{"compound": "tetragonal scheelite bismuth vanadate", "space_group": "I41/a, No. 88", "method": "r2SCAN", "mean atomic volume [Å³/atom]": 12.7, "observed": "BiVO4 (Pbcn): volume = 13.51 Å³/atom (diffraction)"}
{"compound": "Ni3TeSe", "space_group": "P21/m, No. 11", "method": "r2SCAN+rVV10", "mean atomic volume [Å³/atom]": 15.7}
{"compound": "vanadium molybdenum arsenide VMoAs2", "space_group": "Pmc21, No. 26", "method": "time-dependent r2SCAN", "TDDFT principal electron energy-loss peak position [eV]": 21.7}
{"compound": "titanium selenide Ti3Se", "space_group": "Cmcm, No. 63", "method": "phonons alone in r2SCAN, at 300 K", "electron λ_mfp (300 K, r2SCAN, any SOC correction applied) [nm]": 3.0, "electron-phonon resistivity ρ_e-ph at T = 300 K [μΩ·cm]": 87.11}
{"compound": "nickel platinum boride Ni3Pt2B2", "space_group": "C2/c, No. 15", "method": "r2SCAN", "middle principal plasma frequency normalised by the highest": 0.91, "solar absorptance α_s (flat surface) [%]": 38, "T_vis (daylight, 10 nm thick film) [%]": 25, "Q_LSP (−ε′/ε″) at 633 nm": 0.30, "reflectivity at 633 nm [%]": 60, "reflectance contrast between polarisations at 633 nm [points]": 4}
{"compound": "intermetallic Sc2OsPt", "space_group": "Fm-3m, No. 225", "system": "(331) face", "method": "r2SCAN+rVV10", "work function Φ [eV]": 4.00}
{"compound": "Pb2SeS", "space_group": "R-3m, No. 166", "method": "AMSET without the carriers' screening of phonons (r2SCAN's bands fitted to HSE06's, with spin-orbit coupling)", "relative contribution of polar optical phonons to hole scattering in the pure crystal at 600 K [%]": 98, "ratio of the maximum p-type power factor along the best axis to the worst-axis power factor at the same carrier concentration (AMSET, 600 K)": 1.0, "peak thermoelectric power factor (PF) for holes along the most favorable axis calculated with AMSET at 600 K [μW/(cm K²)]": 10.8, "σ (p = 10¹⁹ cm⁻³, 600 K, AMSET) [S/cm]": 167, "hole drift mobility μ computed using AMSET at a carrier density of 10¹⁹ cm⁻³ and 600 K [cm²/Vs]": 104}
{"compound": "calcium ruthenium copper germanide Ca2Ru3CuGe4", "space_group": "P-4m2, No. 115", "method": "r2SCAN", "formation energy from the elements [eV atom⁻¹]": -0.48}
{"compound": "intermetallic YFe3", "space_group": "R-3m, No. 166", "method": "r2SCAN", "maximum magnetic moment on an individual atom [Bohr magnetons]": 2.69, "μ_0M_s [T]": 1.20, "absolute spin polarisation at the Fermi level [%]": 47, "ferromagnetic stabilization energy relative to the lowest competing magnetic order [meV per magnetic atom]": 103, "observed": "ordered moment = 1.77 μB (polycrystal, for Fe, 2 K, mean over Fe sites), saturation moment per atom = 1.25 μB"}
{"compound": "rhombohedral perovskite lanthanum gallate", "method": "r2SCAN", "κ_lat along the a axis at 300 K from the phonon Boltzmann equation in r2SCAN [W/(m·K)]": 3.13, "κ_lat,b (300 K, BTE, r2SCAN) [W/(m·K)]": 3.13, "lattice thermal conductivity along [001] at 300 K obtained by solving the BTE with r2SCAN force constants [W/(m·K)]": 4.02, "mean free path above which phonons carry half of the heat at 300 K (Boltzmann transport, r²SCAN) [nm]": 2.8, "κ_L (avg., isotopically pure, 300 K, r2SCAN-BTE) [W/(m·K)]": 3.43, "τ_4ph⁻¹/τ_tot⁻¹ for heat-carrying modes (r2SCAN-BTE, T = 300 K) [%]": 18.0}
{"compound": "vanadium technetium silicide VTc2Si", "space_group": "Fm-3m, No. 225", "method": "r2SCAN", "crystallographic density D_x [g cm⁻³]": 8.67, "energy above the convex hull of competing phases [meV atom⁻¹]": -54, "cohesive energy E_c [eV atom⁻¹]": 6.06, "density of states at the Fermi level [per eV per atom]": 0.47}
{"compound": "lanthanum cobalt antimonide LaCoSb2", "space_group": "P4/nmm, No. 129", "method": "r2SCAN", "formation energy from the elements [eV atom⁻¹]": -0.73}
{"compound": "calcium tantalum nitride CaTaN2", "space_group": "R-3m, No. 166", "method": "r2SCAN", "elastic shear modulus [GPa]": 158, "elastic modulus (E) [GPa]": 380}
{"compound": "LiGaSi", "space_group": "F-43m", "method": "r2SCAN", "crystallographic density D_x [g cm⁻³]": 3.46, "energy above the convex hull of competing phases [meV atom⁻¹]": 17, "cohesive energy E_c [eV atom⁻¹]": 3.27}
{"compound": "Pd8CuGe2", "space_group": "Immm", "method": "r2SCAN", "formation energy from the elements [eV atom⁻¹]": -0.32}
{"compound": "samarium nickel arsenide Sm2NiAs2", "space_group": "P63/mmc, No. 194", "method": "r2SCAN", "formation energy from the elements [eV atom⁻¹]": -1.42}
{"compound": "intermetallic YSn2", "space_group": "Cmcm, No. 63", "system": "(150) face", "method": "r2SCAN", "surface energy σ [J m⁻²]": 0.88}
{"compound": "FeB-type hafnium monoboride", "system": "(102) face", "method": "PBEsol", "work function Φ [eV]": 4.12}
{"compound": "Ba3Sc(CO3)F7", "space_group": "Cmcm, No. 63", "method": "r2SCAN", "formation energy from the elements [eV atom⁻¹]": -3.66}
{"compound": "erbium orthovanadate (ErVO4)", "space_group": "I41/amd, No. 141", "method": "HSE06", "mean atomic volume [Å³/atom]": 12.9, "observed": "volume = 13.17 Å³/atom (diffraction)"}
{"compound": "Ag2CdZn3Ga2S8", "space_group": "P-4", "method": "r2SCAN+rVV10", "elastic shear modulus [GPa]": 24, "elastic modulus (E) [GPa]": 66}
{"compound": "H-lanthanum borate", "method": "r2SCAN", "largest principal value of the r2SCAN BTE lattice thermal conductivity tensor at 300 K [W/(m·K)]": 3.16}
{"compound": "intermetallic ZrAuGa", "space_group": "P-6m2, No. 187", "method": "r2SCAN", "mean atomic volume [Å³/atom]": 18.5}
{"compound": "YNi4B", "space_group": "P6/mmm", "method": "r2SCAN, with independent particles", "film extinction coefficient at 193 nm": 1.76, "real part of the film's complex refractive index at 193 nm": 1.37}